Ge5STe4 (space group Cm, No. 8) was studied in HSE06@PBE, where its computed energy band gap equals 0.59 eV.

Within DFT (LDA), B12GeC2 (space group Cm) is found to have a computed energy band gap of 2.29 eV.

A (11-20)-cut slab of NbB2 (about 9 Å thick, with W for the outermost Nb) was studied in DFT-PBEsol, where its computed energy band gap equals 0.00 eV.

Within HSE06@PBE, Al2GaAs3 (space group I-4m2, No. 119) is found to have a computed energy band gap of 1.78 eV.

Al4AsPSb2 (space group Cm, No. 8) was studied in DFT-PBE, where its computed energy band gap equals 0.94 eV.

columbite-type SnO2 was studied in HSE06@PBE, where its computed energy band gap equals 2.61 eV. Experiment gives SnO2 (Pbcn) a band gap of 3.74 eV (film, optical transmission).

Within HSE06@PBE, the (110) facet of Pb2SnS3 (space group I4/mmm, No. 139) (8.9 Å film) is found to have a computed energy band gap of 1.16 eV.

SnSiO4 (space group P21, No. 4) was studied in DFT (LDA), where its computed energy band gap equals 2.65 eV.

The (11-20) facet of BiNaS2 (space group R-3m, No. 166) (4.0 Å film) was studied in DFT-HSE06, where its computed energy band gap equals 3.09 eV. In experiments on BiNaS2 (alloy, Fm-3m), the band gap is 1.4 eV (nanostructure, optical absorption).

NbSe2Br2 (space group P-1, No. 2) was studied in DFT-HSE06, where its computed energy band gap equals 1.74 eV.

vacancy-ordered double perovskite SnCs2Br6 was studied in HSE06@PBE, where its computed energy band gap equals 2.37 eV.

Within HSE06@PBE, a sheet of 1T-HfSe2 (space group P-3m1) (2 layers) is found to have a computed energy band gap of 1.20 eV. Experiment gives bulk HfSe2 (P-3m1) a band gap of 1.1 eV.

Within PBE+D4, BiCuCe (space group F-43m, No. 216) is found to have a computed energy band gap of 0.00 eV.

A sheet of HfSn2Te6 was studied in DFT-PBEsol, where its computed energy band gap equals 0.00 eV.

The (11-20) facet of Sn2SSe (space group R-3m, No. 166) (8.3 Å film) was studied in DFT-HSE06, where its computed energy band gap equals 1.23 eV.

Within DFT-PBEsol, AlNiRuTa (space group P4mm, No. 99) is found to have a computed energy band gap of 0.00 eV.

Within rVV10, SnZnSSe (space group R3m) is found to have a computed energy band gap of 0.81 eV.

The (11-20) surface of HgZnSeTe (space group R3m) (6.4 Å film) was studied in DFT (LDA), where its computed energy band gap equals 1.12 eV.

NiAuSn2 (space group P-3m1) was studied in DFT-PBEsol, where its computed energy band gap equals 0.00 eV.

MoSSe (space group P-3m1, No. 164) was studied in HSE06@PBE, where its computed energy band gap equals 1.05 eV. In the lab, MoSSe (Janus 1H monolayer, P3m1) shows an optical gap of 1.75 eV (monolayer, 77 K, photoluminescence).

CdZn3Mg2O6 (space group Cm, No. 8) was studied in DFT-HSE06, where its computed energy band gap equals 2.46 eV.

Within DFT-PBE, the (010) facet of NbTa2N3 (space group Ima2, No. 46) (13.4 Å film) is found to have a computed energy band gap of 0.00 eV.

2H-WSSe (space group P63mc, No. 186) was studied in DFT-HSE06, where its computed energy band gap equals 1.48 eV. Experimentally, WSSe (P3m1) has an optical gap of 1.9 eV (film, 1 layer, 0 K, photoluminescence).

The (010) facet of orthorhombic PdS2 (11.2 Å film) was studied in r2SCAN+rVV10, where its computed energy band gap equals 0.00 eV. Experimentally, bulk PdS2 (Pbca) has a band gap of 0.8 eV (powder, upper end of quoted experimental range 0.7-0.8 eV).

Within WC, Ni3Pd2Co (space group Amm2, No. 38) is found to have a computed energy band gap of 0.00 eV.

Pb3SiGe2C6 (space group P31m, No. 157) was studied in HSE06@PBE, where its computed energy band gap equals 1.06 eV.

Within SCAN, Al3InAs4 (space group Amm2, No. 38) is found to have a computed energy band gap of 1.50 eV.

The (11-20) facet of 3R-CuYO2 (7.0 Å film) was studied in DFT-HSE06, where its computed energy band gap equals 3.29 eV. Experiment gives bulk CuYO2 (phase not stated) an optical gap of 3.5 eV.

Within PBE0@PBE, the (010) surface of BeZn2S2Se (space group Imm2) (5.6 Å film) is found to have a computed energy band gap of 3.98 eV.

A 2D sheet of WReS4 (space group Pm, No. 6) (1 layer) was studied in PBE+D3(BJ), where its computed energy band gap equals 0.00 eV.

Within HSE06@PBE, the (010) surface of Ba3P4 (space group Fdd2) (13.8 Å film) is found to have a computed energy band gap of 1.04 eV.

The (10-10) facet of AlNiZr (space group P-62m, No. 189) (11.9 Å film) was studied in DFT-r2SCAN, where its computed energy band gap equals 0.00 eV.